The (102) surface plane of BaAlGeF (space group P4/nmm, #129) was studied in r2SCAN, where its vacuum work function equals 3.02 eV.

The (100) surface of La4GeTe3 (space group I4/mmm) was studied in r2SCAN, where its vacuum work function equals 2.83 eV.

The (110) surface of VMo3 (space group Fm-3m) was studied in r2SCAN, where its vacuum work function equals 4.59 eV.

Within r2SCAN, the (221) surface plane of Cu3Au-type VIr$_{3}$ is found to have a vacuum work function of 4.86 eV.

Within r2SCAN, Al9Ni3Er(01-12) (space group R32, no. 155) (without spin polarization) is found to have a vacuum work function of 4.13 eV.

Within r2SCAN, the (20$\bar{1}$) surface plane of Y$_{3}$Au$_{4}$Ga$_{7}$ (space group C2/m, #12) is found to have a vacuum work function of 4.15 eV.

Within r2SCAN, the (20$\bar{2}$1) surface plane of ScHf$_{3}$ (space group P6$_{3}$/mmc, #194) is found to have a vacuum work function of 3.70 eV.

Within r2SCAN, the (120) surface plane of perovskite SrIrO$_{3}$ is found to have a vacuum work function of 4.63 eV. In the lab, SrIrO3 (orthorhombic perovskite, Pnma) shows a work function of 5.3 eV (film, XPS secondary electron cut-off).